Calculated properties

the study of adsorption in HSE06 (starting from PBEsol's structures) predicts that tetragonal PrBiOSe$_2$ (001) (space group P4/nmm, tetragonal) has a CO adsorption energy (HSE06) of -0.01 eV.
HSE06 gives tetragonal CuBS$_2$ (space group I$\bar{4}$2d, tetragonal) a calculated E$_g$^dir of 2.74 eV. Experiment gives CuBS2 (I-42d) an optical gap of 3.61 eV (at an unstated temperature, by diffuse reflectance, on a powder).
r2SCAN gives ZrGaSn (space group Cmmm) a magnetic moment of 0.00 μ_B/atom.
r2SCAN+rVV10 gives tetragonal KLaRuSi (space group P4/nmm, tetragonal) a theoretical density of 3.81 g/cm^3, an E$_{hull}$ (compound itself excluded from the hull) of 68 meV atom⁻¹, a cohesive energy of 4.73 eV/atom and a DOS at the Fermi level of 0.59 per eV per atom.
r2SCAN gives orthorhombic PaAl$_4$ (space group Cmmm, orthorhombic) a cell volume per atom of 19.0 Å^3/atom.
VASP (PBEsol, Makov-Payne) predicts that HfO$_2$ with a vacant four-coordinated site next to niobium and scandium under Δμ(O) = −4 eV conditions has a thermal trap depth of the first electron of 1.90 eV, a first-electron relaxation energy of 0.973 eV and an effective correlation energy U_eff of 0.361 eV.
r2SCAN+U gives a neutral oxygen vacancy defect in orthorhombic CaFeO$_3$ (space group Imma, orthorhombic) (at the O-rich extreme) an E$_{form}$ of 0.97 eV.
PBE predicts that orthorhombic KBaPt (space group Cmcm, orthorhombic) has a cell volume per atom of 42.0 Å^3/atom.
r2SCAN+rVV10 predicts that the (11-20) surface of Ra3BiBO3 (space group R3m) has an ionization energy of 2.83 eV.
r2SCAN+rVV10 gives the (2-1-12) surface of ZnSnCl6 (space group P312) an ionization energy of 8.25 eV.
r2SCAN predicts that tetragonal LaOBr (space group P4/nmm, tetragonal) has a theoretical density of 5.95 g/cm^3, an E$_{hull}$ (compound itself excluded from the hull) of -161 meV atom⁻¹ and a cohesive energy of 6.00 eV/atom. In the lab, it shows a density of 6.11 g/cm³ (PbFCl type, X-ray density from lattice constants, X-ray diffraction).
r2SCAN+U gives FeAsO4 (space group P-1) a magnetic moment of 0.00 μ_B/atom.
the learned potential PET-MAD (on structures that it relaxed and DFT didn't) predicts that Sr3Sc2O6 (space group R-3c) (ion: H, by: interstitial) has a ML-potential diffusion barrier for interstitial H of 0.42 eV.
r2SCAN predicts that ZnBe2O3 (space group Cc) has a theoretical density of 4.41 g/cm^3, an E$_{hull}$ (compound itself excluded from the hull) of 68 meV atom⁻¹ and a cohesive energy of 5.40 eV/atom.
Our DFT code (PBE, five facets) gives ScAl (B2) at Al richness 0.6 a relative surface area of {100} faces of 13.4 %, an average work function Φ$_{avg}$ of 3.59 eV, a spread in electron work function (EWF) of 318 meV and a mean value of the surface stress of 1.11 N/m.
r2SCAN predicts that orthorhombic Y$_3$Ni$_2$Si$_3$ (space group Cmcm, orthorhombic) has a formation energy of -0.85 eV/atom.
HSE (33% exact exchange) with Kumagai-Oba correction predicts that magnesium-doped AlAs containing 40 mol% GaAs, with a dopant concentration of 10^18 cm⁻³, after growth in 10^−3 bar of hydrogen at 520 °C and anion share 0.8 followed by annealing at 350 °C has an E$_A$ − E$_V$ of 0.0522 eV.
RPBE predicts that tetragonal Ni$_2$RhPt$_2$ (001) (space group I4mm, tetragonal) (remark: on the Rh side of (001), nearest to Rh) has a dissociative adsorption barrier of gas-phase N$_2$ (RPBE) of 1.40 eV, a ΔE‡(N$_2$* dissociation, RPBE) of 1.63 eV, a N$_2$ dissociation TS energy (RPBE) of 1.40 eV and a RPBE dissociative adsorption energy of N$_2$ (adjacent fragments) of 0.93 eV.
r2SCAN+rVV10 gives cubic Ni$_9$S$_8$ (space group Fm$\bar{3}$m, cubic) a theoretical density of 5.28 g/cm^3, a cohesive energy of 4.50 eV/atom and a DOS at the Fermi level of 0.73 per eV per atom. Experiment gives Ni9S8 (godlevskite, C222) a density of 5.273 g/cm³ (calculated from X-ray cell).
RPBE gives hexagonal Sc$_2$Ir$_3$Si (10$\bar{1}$2) (space group P6$_3$/mmc, hexagonal) a DFT-RPBE adsorption energy E$_{ads}$ of C of 1.99 eV.
r2SCAN gives tetragonal BiPO$_4$ (space group I4$_1$/amd, tetragonal) an electronic part of the relative permittivity at the r²SCAN level of 3.93.
HSE06+D3 gives orthorhombic GaAlS$_3$ (space group Cmc2$_1$, orthorhombic) a cell volume per atom of 18.8 Å^3/atom.
r2SCAN gives orthorhombic Ba$_2$PtAg (space group Amm2, orthorhombic) a formation energy of -0.56 eV/atom.
r2SCAN+rVV10 predicts that K2CuNbSe4 (space group Fddd) has a formation energy of -1.08 eV/atom.
r2SCAN predicts that Pd2Tl (space group Pnma) has a theoretical density of 13.30 g/cm^3, an E$_{hull}$ (compound itself excluded from the hull) of 21 meV atom⁻¹, a cohesive energy of 3.67 eV/atom and a DOS at the Fermi level of 0.41 per eV per atom.
r2SCAN gives Th3Pd5-type Y$_3$Si$_5$ a magnetic moment of 0.00 μ_B/atom.
PBE gives the (110) surface of Ba4BiAs (space group P4/nmm) an E$_{surf}$ of 0.27 J/m2.
r2SCAN predicts that tetragonal Eu$_2$TiO$_4$ (space group I4/mmm, tetragonal) has a theoretical density of 7.43 g/cm^3, an E$_{hull}$ (compound itself excluded from the hull) of -8 meV atom⁻¹, a cohesive energy of 6.28 eV/atom and a DOS at the Fermi level of 0.37 per eV per atom.
r2SCAN gives orthorhombic Nd$_2$Rh$_3$CuGe$_4$ (space group C222, orthorhombic) a theoretical density of 8.81 g/cm^3, an E$_{hull}$ (compound itself excluded from the hull) of 30 meV atom⁻¹ and a DOS at the Fermi level of 0.44 per eV per atom.
VASP (LDA) gives GaP (In knock-on, strain +1%) a displacement threshold of 12.2 eV, a Frenkel-pair formation energy E$_{FP}$ of 5.84 eV, a barrier to recombination of 0.296 eV and a relaxation volume of the pair of -1.79 Å3.
r2SCAN+rVV10 gives rhombohedral Pb$_3$TiO$_6$ (space group R3, rhombohedral) a theoretical density of 9.34 g/cm^3, an E$_{hull}$ (compound itself excluded from the hull) of 47 meV atom⁻¹ and a cohesive energy of 4.93 eV/atom.
r2SCAN predicts that rhombohedral AlH$_3$ (space group R$\bar{3}$c, rhombohedral) has a theoretical density of 1.50 g/cm^3, an E$_{hull}$ (compound itself excluded from the hull) of -72 meV atom⁻¹ and a cohesive energy of 2.72 eV/atom. When it is measured, the density is 1.42 g/cm³ and the cohesive energy is 2.67 eV per atom.